According to GGA-PBEsol, RuPd3SiGe3 in Pm has an average volume per atom of 15.1 Å³/atom. At the LDA+U level, Ba2La2CoTe2O12 in R-3 shows a largest atomic spin magnetic moment of 2.747 μ_B. As measured, it has an ordered moment of 0.63 μB (for Co, 1.6 K, powder neutron diffraction).